optB86b-vdW+U run on Li4TaBiV2O12 (space group R3) finished: theoretical E_gap = 1.46 eV
MACE-MPA-0 (machine-learned potential) run on MgCd2HgTe4 (space group Cm), [001] axis strained uniaxially by +2.4% finished: atomic volume = 36.7 Å³/atom
PW91 run on NbSe2, nanosheet, uniaxial strain εyy = +1%, y in-plane and ⊥ shortest lattice vector finished: density of states within about 0.2 eV of the Fermi energy = 0.921 states/eV per atom
hybrid DFT (HSE06) run on Zr3S2Se4 (space group P-3m1) finished: theoretical E_gap = 0.75 eV
DFT-PBE run on BaPdF4 (space group I4/mcm), (110) in-plane biaxial strain of -1.5% finished: theoretical E_gap = 1.30 eV
PET-OMat-S (machine-learned potential) run on Ga3Al3As5P (space group P3m1) finished: elastic constant C44 = 35.95 GPa, Poisson's ratio (Voigt–Reuss–Hill average) = 0.242, calculated Vickers hardness (empirical relation) = 6.121 GPa, aggregate compressional wave velocity VP = 5.355 km/s, vt (polycrystal) = 3.124 km/s, elastic-constant Debye temperature TD = 361.8 K
PBE+D3(BJ) run on InNbS4 (space group P-6m2) finished: unit cell dimension a = 3.400 angstrom, c = 12.07 angstrom, density = 4.614 g/cc, mean nearest-neighbour (NN) spacing = 2.546 angstrom, min. Nb–1NN distance = 2.490 angstrom, maximum first-shell bond length around niobium = 2.490 angstrom
GFN1-xTB (tight binding) run on GeSi3 (space group P3m1), -2% biaxial strain in the (10-10) plane (remark: without LO-TO splitting) finished: maximum zone-center phonon frequency (no LO-TO splitting) = 465 cm^-1; vs measured: Si0.75Ge0.25 (diamond-type random alloy, Fd-3m): highest zone-centre phonon = 502 cm⁻¹ (film, 300 K, Raman scattering)
DFT-PBE run on CTiO4 (space group F-43m) finished: lowest ω_opt(Γ) (< 0 if imaginary) = -84.92 cm^-1
MACE-MPA-0 (machine-learned potential) run on RbLaPb2O6 (space group P4/mmm) finished: atomic volume = 15.7 Å³/atom
DFT-PBEsol run on zinc-blende AlN, [001] axis strained uniaxially by +2% finished: theoretical direct gap Eg,dir = 3.823 eV; vs measured: AlN (F-43m): smallest direct gap = 5.93 eV (film, spectroscopic ellipsometry)
CHGNet 0.3.0 (machine-learned potential) run on GeSi5C6 (space group P3m1), [11-20] axis strained uniaxially by +1.5% finished: elastic strain energy = 1.084 meV atom⁻¹, uniaxial stress (tension positive) = 2.172 GPa